Simulation summary

Q: What does PBEsol on HSE06 bands + SOC give for GeSiC2 (R3m) (sheared by +3.6% between the [1-100] and [0001] axes) (remark: doubtful)?
A: The electron mobility at 300 K (mean over directions) is 856.9 cm²/(V s) and the hole mobility at 300 K (mean over directions) is 336.5 cm²/(V s).

Task: estimate the PBEsol on HSE06 bands + SOC result for B3 strontium monotelluride.
Answer: electron mobility at 300 K (mean over directions) 87.98 cm²/(V s)

Task: estimate the PBEsol on HSE06 bands + SOC result for SiSn (Imm2) (remark: doubtful).
Answer: electron mobility at 300 K (mean over directions) 3214 cm²/(V s) and electron mobility at 300 K (along the stress) 4140 cm²/(V s)

When Al0.5Ga0.5N (alloy, P63mc) is measured, the electron mobility is 33.6 cm²/(V s) (film, doped, 1.4e+18 carriers per cm³, 295 K, Hall mobility, van der Pauw Hall effect). When Al0.5Ga0.5N (alloy, wurtzite, P63mc) is measured, the hole mobility is 2.7 cm²/(V s) (film, 2.2e+17 carriers per cm³, p-type, Mg-doped, on AlN/sapphire template).
Q: What does PBEsol on HSE06 bands + SOC give for GaAlN2 (R-3m) (+0.75% uniaxial strain parallel to [0001])?
A: The electron mobility at 300 K (mean over directions) is 539.1 cm²/(V s), the electron mobility at 300 K (along the stress) is 512.2 cm²/(V s), the electron mobility at 300 K (across the stress, on average) is 552.5 cm²/(V s), the hole mobility at 300 K (mean over directions) is 35.03 cm²/(V s), the hole mobility at 300 K (along the stress) is 10.43 cm²/(V s) and the hole mobility at 300 K (across the stress, on average) is 47.33 cm²/(V s).

Q: What does PBEsol on HSE06 bands + SOC give for AsNO (Cc)?
A: The electron mobility at 300 K (mean over directions) is 95.32 cm²/(V s).

Task: estimate the PBEsol on HSE06 bands + SOC result for SnSi3 (P-4m2) (remark: doubtful).
Answer: electron mobility at 300 K (mean over directions) 1854 cm²/(V s), electron mobility at 300 K (in the basal plane) 1286 cm²/(V s), electron mobility at 300 K (along c) 2991 cm²/(V s), hole mobility at 300 K (mean over directions) 3358 cm²/(V s), hole mobility at 300 K (in the basal plane) 3388 cm²/(V s) and hole mobility at 300 K (along c) 3299 cm²/(V s)

Task: estimate the PBEsol on HSE06 bands + SOC result for Zn2STe (R3m) (remark: doubtful).
Answer: electron mobility at 300 K (mean over directions) 436.7 cm²/(V s), electron mobility at 300 K (in the basal plane) 420.1 cm²/(V s), electron mobility at 300 K (along c) 469.8 cm²/(V s), electron mobility at 300 K (in the strained plane, on average) 444.9 cm²/(V s), electron mobility at 300 K (normal to the strained plane) 420.1 cm²/(V s) and hole mobility at 300 K (mean over directions) 156.2 cm²/(V s)

Q: What does PBEsol on HSE06 bands + SOC give for GaAlAsSb (Pmm2) ((001) in-plane biaxial strain of -0.8%)?
A: The electron mobility at 300 K (mean over directions) is 2085 cm²/(V s), the electron mobility at 300 K (in the strained plane, on average) is 1872 cm²/(V s), the electron mobility at 300 K (normal to the strained plane) is 2510 cm²/(V s), the hole mobility at 300 K (mean over directions) is 858.0 cm²/(V s), the hole mobility at 300 K (in the strained plane, on average) is 984.0 cm²/(V s) and the hole mobility at 300 K (normal to the strained plane) is 606.1 cm²/(V s).

Q: What does PBEsol on HSE06 bands + SOC give for InAlN2 (R3m) (-1.5% biaxial strain in the (10-10) plane)?
A: The electron mobility at 300 K (mean over directions) is 1268 cm²/(V s), the electron mobility at 300 K (in the strained plane, on average) is 1289 cm²/(V s), the electron mobility at 300 K (normal to the strained plane) is 1226 cm²/(V s), the hole mobility at 300 K (mean over directions) is 83.80 cm²/(V s), the hole mobility at 300 K (in the strained plane, on average) is 103.3 cm²/(V s) and the hole mobility at 300 K (normal to the strained plane) is 44.84 cm²/(V s).

Q: What does PBEsol on HSE06 bands + SOC give for ScAgS2 (C2)?
A: The electron mobility at 300 K (mean over directions) is 39.95 cm²/(V s) and the hole mobility at 300 K (mean over directions) is 55.13 cm²/(V s).

Task: estimate the PBEsol on HSE06 bands + SOC result for wurtzite BeSe (P63mc) (remark: doubtful).
Answer: electron mobility at 300 K (mean over directions) 242.0 cm²/(V s), electron mobility at 300 K (in the basal plane) 200.3 cm²/(V s), electron mobility at 300 K (along c) 325.4 cm²/(V s), electron mobility at 300 K (in the strained plane, on average) 262.8 cm²/(V s), electron mobility at 300 K (normal to the strained plane) 200.3 cm²/(V s) and hole mobility at 300 K (in the basal plane) 389.9 cm²/(V s)

Experimentally, ZnSiP2 (I-42d) has an electron mobility of 100 cm²/(V s) (n-type, 1e17-1e18 cm-3).
Q: What does PBEsol on HSE06 bands + SOC give for chalcopyrite zinc silicon diphosphide (I-42d)?
A: The electron mobility at 300 K (mean over directions) is 601.1 cm²/(V s), the electron mobility at 300 K (in the basal plane) is 765.1 cm²/(V s), the electron mobility at 300 K (along c) is 273.2 cm²/(V s), the electron mobility at 300 K (in the strained plane, on average) is 765.1 cm²/(V s) and the electron mobility at 300 K (normal to the strained plane) is 273.2 cm²/(V s).